According to r²SCAN, HfWSi4 (Amm2) has a density of states within about 0.2 eV of the Fermi level of 0.428 states/eV per atom.
Experimentally, Cu2NiSn (alloy, Fm-3m) has a formation enthalpy of -56.39 kJ/mol, or -0.1461 eV/atom (298 K, tin solution drop calorimetry). At the r²SCAN level, Cu<sub>2</sub>NiSn (No. 216) (remark: doubtful: it includes the strain energy of another functional's geometry) shows a formation energy of -0.02 eV per atom.